[r²SCAN] ScTi5C6 in C2/m, no. 12: calculated Eg = 0.00 eV
[r²SCAN] V4AlGeC2 in P-6m2, no. 187: calculated Eg = 0.00 eV
[r2SCAN+U] CsK2CeBr6 in P21/c: calculated Eg = 2.16 eV
[r2SCAN+rVV10] RbTlAg2Cl5 in P4/mmm, no. 123: calculated Eg = 0.00 eV
[HSE] CoMnFe(PO4)3 in Pm: calculated Eg = 2.31 eV
[HSE] La3CoGaS7 in P63, no. 173: calculated Eg = 2.74 eV
[r²SCAN] La2RhAuGa in P21/m: calculated Eg = 0.00 eV
[HSE] DyAgPb in P63mc, no. 186 (remark: 4f levels left out): calculated Eg = 0.00 eV
[HSE] Na3ZnIn3Cl8 in R-3m, no. 166: calculated Eg = 3.06 eV
[HSE] CoSb2F12 in P-1, no. 2: calculated Eg = 4.61 eV
[HSE] NaSbP2S6 in P21: calculated Eg = 3.04 eV
[HSE] TlPuHF6 in P1, no. 1: calculated Eg = 3.06 eV
[r²SCAN] eta-Hf3N2 in R-3m: calculated Eg = 0.00 eV
[HSE] NaPtPaS3 in Cmcm, no. 63: calculated Eg = 1.42 eV
[HSE] Tl6SeI4 in P4/mnc: calculated Eg = 1.91 eV; vs experiment: optical gap 1.86 eV (at an unstated temperature)
[r2SCAN+U] Na2CuAlF7 in Imma: calculated Eg = 2.92 eV